Simulation summary

| crystal | symmetry | method | volume [Å³/atom] | observed |
|---|---|---|---|---|
| FeLiSe2 | I-42d, tetragonal | DFT (r2SCAN) | 23.1 | - |
| SnIn2ZnTe4 | P3m1, trigonal | r2SCAN+rVV10 | 33.3 | - |
| Y2CCl | R-3m, rhombohedral | DFT (r2SCAN) | 19.4 | - |
| Li2Si | R-3m, rhombohedral | DFT (r2SCAN) | 16.8 | - |
| Mg2In3N2 | I4/mmm | r2SCAN+rVV10 | 19.5 | - |
| InO | I4/mmm | DFT (PBEsol) | 18.1 | - |
| KH2BrCl2 | Imm2, orthorhombic | r2SCAN+rVV10 | 23.9 | - |
| ZnCuSr3N3 | I4mm, tetragonal | DFT (r2SCAN) | 18.5 | - |
| GeTe | Cmc2_1, orthorhombic | r2SCAN+rVV10 | 28.4 | GeTe (Fm-3m): volume 27.16 Å³/atom (diffraction) |
| YbTe | Fm-3m | r2SCAN+rVV10 | 30.2 | volume 32.31 Å³/atom (diffraction) |
| TcNb3Cs2O12 | R3m, rhombohedral | BEEF-vdW | 16.8 | - |
| Sn3CaF8 | Ia-3, cubic | r2SCAN+rVV10 | 17.6 | - |
| Na7LiO4 | P42/mmc | DFT (r2SCAN) | 13.2 | - |
| AlOBr | Pmmn, orthorhombic | DFT (r2SCAN) | 17.0 | - |
| YCCl | C2/m | r2SCAN+rVV10 | 19.7 | - |
| AuAgF4 | C2/m, monoclinic | DFT (r2SCAN) | 15.2 | AuAgF4 (I4/mcm): volume 15.12 Å³/atom (diffraction) |